DFT results

cubic Ir2FeSn [Fm-3m] / PET-OMat-S (machine-learned potential) / average volume per atom: 15.6 Å³ per atom
fluorite-type CoSi2 [Fm-3m] / PBE / average volume per atom: 12.8 Å³ per atom [measured: volume 12.87 Å³/atom (diffraction)]
rhombohedral InBGaAl2N5 [R3m] / PET-OMAD-S (machine-learned potential) / average volume per atom: 10.7 Å³ per atom
orthorhombic ScBAs2 [Amm2] / CHGNet 0.3.0 (machine-learned potential) / average volume per atom: 19.2 Å³ per atom
monoclinic Re2WMoTe8 [Pm], at 6 GPa / PBE+D3(BJ) / average volume per atom: 22.3 Å³ per atom
tetragonal Pb2TiRuO6 [P4/mmm] / r2SCAN (remark: doubtful) / average volume per atom: 12.3 Å³ per atom
trigonal NbSi2CGe2 [P3m1] / SevenNet-l3i5 (machine-learned potential) / average volume per atom: 16.3 Å³ per atom
Pt3NiSiGe3 [Pm] / PBEsol / average volume per atom: 15.1 Å³ per atom
orthorhombic LuMn6Al6 [Immm] / PBE / average volume per atom: 14.3 Å³ per atom
alpha-NiS [P63/mmc], +1% biaxial strain in the (0001) plane / PBEsol / average volume per atom: 12.9 Å³ per atom [measured: unstrained NiS (P63/mmc): volume 13.60 Å³/atom (diffraction)]
monoclinic ordered Si2.5Ge0.5C2 [Cm], +0.5% uniaxial strain along [100] / PET-OMAD-S (machine-learned potential) / average volume per atom: 12.0 Å³ per atom
Pb2Cd3ZnSe6 [P4/mmm], at 1 GPa / PBEsol / average volume per atom: 23.4 Å³ per atom
M'-YTaO4 / SevenNet-l3i5+D3(BJ) (machine-learned potential) / average volume per atom: 12.4 Å³ per atom [measured: volume 12.25 Å³/atom (diffraction)]
rhombohedral TaO2 [R-3m] / r2SCAN+rVV10 / average volume per atom: 12.1 Å³ per atom [measured: TaO2 (I41/a): volume 11.31 Å³/atom (diffraction)]
trigonal MgZn5O6 [P3m1], +1% biaxial strain in the (0001) plane / PBE / average volume per atom: 12.5 Å³ per atom
hexagonal LaIr3GeSi [P6/mmm] / PBEsol / average volume per atom: 17.0 Å³ per atom
tetragonal Eu2Ni2Sn [P4/mbm] / PBE+U / average volume per atom: 22.5 Å³ per atom
tetragonal BaSrNbO4 [I4mm] / MACE-MPA-0 (machine-learned potential) / average volume per atom: 15.9 Å³ per atom
monoclinic HfZr2TiO8 [P2], at 1.5 GPa / PBEsol / average volume per atom: 13.3 Å³ per atom
monoclinic ordered Sn1.5Ge0.5C [Pm] / PET-OMat-S (machine-learned potential) / average volume per atom: 20.3 Å³ per atom
HfNbTi2O8 [Pmmm] / r2SCAN / average volume per atom: 11.3 Å³ per atom
rhombohedral Pb3Ge2Se5 [R-3m] / PBE / average volume per atom: 27.0 Å³ per atom
CuAu-ordered GaP0.5As0.5 / r2SCAN / average volume per atom: 21.5 Å³ per atom
tetragonal PbSiGe2 [P-4m2], +1.2% uniaxial strain along [100] / PBEsol / average volume per atom: 26.0 Å³ per atom